First-principles data

hexagonal Te1 Zn1 (P6422), (11-20)-plane biaxial strain: +2.4%, cell clamped out of plane | BEEF-vdW (remark: without LO-TO splitting) | highest phonon wavenumber at q = 0 (without LO–TO splitting): 167 cm⁻¹; vs observed: unstrained Te1 Zn1 (F-43m): highest zone-centre phonon 176.8 cm⁻¹ (inelastic neutron scattering at room temperature)
monoclinic Cl4 In1 K2 Rb1 (P2/m) | HSE06 (remark: without LO-TO splitting) | highest phonon wavenumber at q = 0 (without LO–TO splitting): 145 cm⁻¹
tetragonal Co1 Hf4 Pt1 (P4/mmm) | HSE06 (remark: without LO-TO splitting) | highest phonon wavenumber at q = 0 (without LO–TO splitting): 174 cm⁻¹
tetragonal Au1 Bi1 Sr1 (I41md) | r²SCAN (remark: without LO-TO splitting) | highest phonon wavenumber at q = 0 (without LO–TO splitting): 133 cm⁻¹
tetragonal Bi2 Cd1 Ge1 (I-42d), in the unit cell of CdPbBi2 | PBEsol (remark: without LO-TO splitting) | highest phonon wavenumber at q = 0 (without LO–TO splitting): 153 cm⁻¹
tetragonal Cl5 Cs2 Ge1 I1 (I4mm) | r2SCAN+D3(BJ) (remark: without LO-TO splitting) | highest phonon wavenumber at q = 0 (without LO–TO splitting): 299 cm⁻¹
cubic In2 Ni1 (Fm-3m), -1% equibiaxial strain in (001) | HSE06 (remark: without LO-TO splitting) | highest phonon wavenumber at q = 0 (without LO–TO splitting): 185 cm⁻¹
InGa2Al3As6 (P3m1), +4.5% biaxial strain in the (0001) plane | PBEsol (remark: without LO-TO splitting) | highest phonon wavenumber at q = 0 (without LO–TO splitting): 352 cm⁻¹